Experimentally, GaCuSe2 (chalcopyrite, I-42d) at ambient pressure has a highest zone-centre phonon of 273 cm⁻¹ (single crystal, E mode, Raman). When chalcopyrite GaCuSe2 (at p = 3 GPa) is calculated with r2SCAN (remark: without LO-TO splitting), the ω_max(Γ) is 260 cm⁻¹.
When an isolated sheet of Y2C2IBr (uniaxial strain of +2% parallel to the shortest primitive vector) is calculated with PBE, the unit cell dimension a is 3.922 Å, the lattice constant b is 7.151 Å, the average nearest-neighbor distance is 2.222 Å, the distance between the outermost atomic planes is 6.762 Å, the distance from bromine to the closest atom in its first coordination shell is 2.911 Å and the longest Br–neighbour distance in the first coordination sphere is 3.088 Å.
When α-WP2 (-2.25% [100] uniaxial strain) is calculated with PET-OMat-S (machine-learned potential), the energy relative to the unstrained structure is 7.516 meV per atom and the longitudinal stress in uniaxial tension (+) or compression (−) is -7.374 GPa.
When PbRuSr2O6 (space group I4/m) (cell parameters taken from Sr2RuSnO6) is calculated with PBEsol, the Fermi-level density of states is 0.316 states/eV per atom, the spin polarisation near the Fermi level is -90.35 % and the maximum spin magnetic moment on a single atom is 1.454 μB.
When PdRuCo4Pt2 (space group P2/m) is calculated with PBEsol, the average Ru-site bond length (12 nearest neighbors) is 2.605 Å.
We ran PET-OMAD-S (machine-learned potential) on an isolated sheet of AsSbSeTe2 (remark: without LO-TO splitting) and found that its ω_max(Γ) is 197 cm⁻¹.
We ran PBE+D3(BJ) on Mo2S3Se (space group R3m) and found that its average volume per atom is 17.7 Å3/atom.
We ran PBEsol on Ga3InY2N6 (space group P31m) ((0001) biaxial strain, ε = -2%) and found that its energy relative to the unstrained structure is 7.675 meV per atom and its mean in-plane stress σ∥ (positive = tensile) is -4.402 GPa.
When unstrained GaP (zincblende, F-43m) is measured, the bulk modulus is 87.4 GPa (EXAFS). We ran LAK on GaP (cell parameters taken from GaAs) and found that its bulk modulus B is 46 GPa.
When Hf2ZrTaSi4 (space group Pmm2) is calculated with PBEsol, the average volume per atom is 16.9 Å3/atom.
We ran PBE+D3(BJ) on an isolated sheet of GaTe and found that its theoretical band gap Eg is 1.52 eV.
When an isolated sheet of Hf3SSe3Te2 is calculated with PBEsol, the electronic density of states near the Fermi level (within about 0.2 eV) is 0.215 states/eV per atom.
We ran PET-OMat-S (machine-learned potential) on an isolated sheet of SnSb2Te4 (under an in-plane biaxial strain of +1.6%) and found that its energy relative to the unstrained structure is 3.083 meV per atom and its mean in-plane stress (σxx + σyy)/2 (negative in compression) is 1.235 N/m.
As measured, GaN (P63mc) at ambient pressure has a band gap of 3.4 eV (bulk). We ran GLLB-SC on GaN (at p = 2.5 GPa) and found that its theoretical minimum direct energy gap is 3.035 eV.
As measured, CsCl (Fm-3m) at ambient pressure has a volume of 43.24 Å³/atom (diffraction). We ran r2SCAN on rock-salt CsCl (space group Fm-3m) (at p = 2 GPa) and found that its average volume per atom is 38.7 Å3/atom.
We ran SevenNet-0 (machine-learned potential) on CoPtNi (space group P3m1) (remark: not the ground state) and found that its bulk modulus B is 246 GPa.
When InScO3 (space group P6_3/mmc) is calculated with PET-MAD-S 1.6 (machine-learned potential), the average volume per atom is 13.0 Å3/atom.
We ran PBE on Al2AsSb (space group P-4m2) and found that its average volume per atom is 26.8 Å3/atom.
We ran GFN1-xTB (tight binding) on ZrS2 (space group P21/c) (remark: doubtful) and found that its conduction-band effective mass is 3.21 m_0.
In the lab, Ga2CdS4 (I-4) shows a hole mass of 0.59 m_e (single crystal, 10 K, analysis of measured exciton spectra). We ran LDA on Ga2CdS4 (space group Fd-3m) and found that its hole conductivity effective mass (directional harmonic mean) is 0.674 m_0, its Hill shear modulus is 28.64 GPa, its Hill Young's modulus EH is 77.42 GPa, its C11 is 102.7 GPa and its C12 is 78.94 GPa.
We ran MACE-MPA-0+D3(BJ) (machine-learned potential) on 1T-HfS2 and found that its average volume per atom is 21.6 Å3/atom.
We ran PBE on ScCd4 (space group I4/m) (-1% uniaxial strain along [001]) and found that its theoretical band gap Eg is 0.00 eV.
When LaCuZr2O6 (space group P4/mmm) is calculated with CHGNet 0.3.0 (machine-learned potential) (remark: without LO-TO splitting), the ω_max(Γ) is 728 cm⁻¹.
When CoRh (space group P-6m2) ((11-20) biaxial strain, ε = +1.5%) is calculated with rVV10, the total magnetic moment per atom is 1.26 Bohr magnetons per atom.